Computed values

DD-PBE0 run on orthorhombic Sc2S3 (Fddd, #70), +2.4% equibiaxial strain in (001), other strain components zero finished: calculated band gap = 2.06 eV; vs experiment: unstrained Sc2S3 (Fddd): band gap = 2.8 eV
HSE06 hybrid DFT run on rhombohedral Ga2MgSe4 (R3m, #160) finished: calculated band gap = 0.53 eV; vs experiment: Ga2MgSe4 (defect chalcopyrite-like, tetragonal, I-4): band gap = 2.96 eV (powder, 300 K, UV-Vis-NIR diffuse reflectance)
HSE06 hybrid DFT run on tetragonal NiSc2In (P4/mmm, #123) finished: calculated band gap = 0.00 eV
SCAN run on cubic Zn3CoLa (Pm-3m, #221), P = 5 GPa finished: calculated band gap = 0.00 eV
HSE06+D3(BJ) run on trigonal MoNbSe4 (P-3m1, #164) finished: calculated band gap = 0.00 eV
HSE06 hybrid DFT run on Ga5Al2Sb7 (I-4m2), +2.4% uniaxial strain along [001] finished: calculated band gap = 0.99 eV
GW (G0W0@r2SCAN) run on monoclinic ZrHf2Ca2O8 (C2/m, #12) finished: calculated band gap = 6.14 eV
r2SCAN meta-GGA run on PbZn4S5 (I-4m2) finished: calculated band gap = 1.43 eV
HSE06 hybrid DFT run on monoclinic Hf2K2O5 (C2/m, #12) finished: calculated band gap = 5.17 eV
HSE06 hybrid DFT run on orthorhombic SnAg2Se3 (Cmc21, #36) finished: calculated band gap = 0.57 eV; vs experiment: SnAg2Se3 (phase not stated): band gap = 0.81 eV (293 K, photoelectric measurements)
HSE06 hybrid DFT run on SiC2N4 (Pn-3m), +1% biaxial strain in the (001) plane finished: calculated band gap = 5.59 eV
HSE06 hybrid DFT run on rhombohedral SbB4P5 (R3m, #160) finished: calculated band gap = 0.00 eV
HISS run on cubic SiTe2 (Pa-3, #205), +1.6% uniaxial strain parallel to [111] finished: calculated band gap = 0.00 eV
HSE06 hybrid DFT run on monoclinic Pd5Ru (C2/m, #12), +1.6% uniaxial strain parallel to [100] finished: calculated band gap = 0.00 eV
HSE06 hybrid DFT run on ZrPdSb (Pnma) finished: calculated band gap = 0.00 eV
DFT (PBEsol) run on hexagonal Bi2GaTi3Zr3 (P-62m, #189), (0001)-plane biaxial strain: +1.6% finished: calculated band gap = 0.00 eV
GW (G0W0@PBEsol) run on hexagonal TaMoS4 (P-6m2, #187), -1.5% uniaxial strain parallel to [0001] finished: calculated band gap = 0.00 eV
HSEsol run on triclinic PbMnF6 (P-1, #2), lattice parameters set to MnSnF6 values finished: calculated band gap = 4.11 eV
WC run on orthorhombic PbBF5 (Pmn21, #31), lattice parameters set to BaBF5 values finished: calculated band gap = 5.03 eV
HSE06 hybrid DFT run on rhombohedral Sn3TiS6Se2 (R-3m, #166) finished: calculated band gap = 1.05 eV
sX-LDA run on rhombohedral CdS (R3m, #160) finished: calculated band gap = 1.75 eV; vs experiment: CdS (hexagonal (greenockite)): band gap = 2.42 eV (direct)
revPBE0 run on SrAu2GeO4 (I222), -2% uniaxial strain along [010] finished: calculated band gap = 2.06 eV
HSE06 hybrid DFT run on orthorhombic GaScYN3 (Imm2, #44), P = 7.5 GPa finished: calculated band gap = 1.97 eV
HSE06 hybrid DFT run on monoclinic ordered Cu2CdSn0.5Si0.5SSe3 (Cm, #8) finished: calculated band gap = 1.23 eV
BLYP run on Sn6Te5Se (C2/m) (remark: doubtful: so small a gap may close between the k-points) finished: calculated band gap = 0.03 eV
HSE06+D3(BJ) run on triclinic C5H5NTe3 (P-1, #2), (001)-plane biaxial strain: -1.2% finished: calculated band gap = 0.81 eV
DFT-LDA run on orthorhombic PtNO2F6 (Cmmm, #65), -0.8% uniaxial strain parallel to [010] finished: calculated band gap = 0.00 eV
HSE06 hybrid DFT run on orthorhombic Ga2GeTe (Aem2, #39) finished: calculated band gap = 0.67 eV
HSE06 hybrid DFT run on Sr3HfZrO7 (I4mm) finished: calculated band gap = 4.84 eV
HSE06 hybrid DFT run on orthorhombic ScGeNO2 (Imma, #74) finished: calculated band gap = 2.51 eV
DD-PBE0 run on triclinic ZnS2O7 (P-1, #2) finished: calculated band gap = 9.26 eV
HSE06 hybrid DFT run on trigonal PbHgSe (P3m1, #156) finished: calculated band gap = 0.00 eV